DFT results

Within a Pourbaix diagram (r2SCAN+rVV10, with tabulated energies of ions and oxides), Ba2ZrTiO6 (space group Fm-3m, cubic) (pH: 7) is found to have an aqueous decomposition free energy ΔG_pbx at 1.23 V and pH 7 of 0.19 eV atom⁻¹, an atomic fraction lost to dissolution or gas evolution at pH 7 and 1.23 V (excluding O and H) of 50 % and a PBR based on oxygen-containing solid products (pH 7, 1.23 V) of 0.5.
Within a Pourbaix diagram (r2SCAN, with tabulated energies of ions and oxides), Na8(O2)(PO4)2 (space group P-1) (pH: 7) is found to have an aqueous decomposition free energy ΔG_pbx at 1.23 V and pH 7 of 0.40 eV atom⁻¹, an atomic fraction lost to dissolution or gas evolution at pH 7 and 1.23 V (excluding O and H) of 100 % and a PBR based on oxygen-containing solid products (pH 7, 1.23 V) of 0.0.
Ni4SnGe3 (space group Pmn21, orthorhombic) (pH: 7) was studied in a Pourbaix diagram (r2SCAN, with tabulated energies of ions and oxides), where its aqueous decomposition free energy ΔG_pbx at 1.23 V and pH 7 equals 3.72 eV atom⁻¹, its atomic fraction lost to dissolution or gas evolution at pH 7 and 1.23 V (excluding O and H) equals 88 % and its PBR based on oxygen-containing solid products (pH 7, 1.23 V) equals 0.3.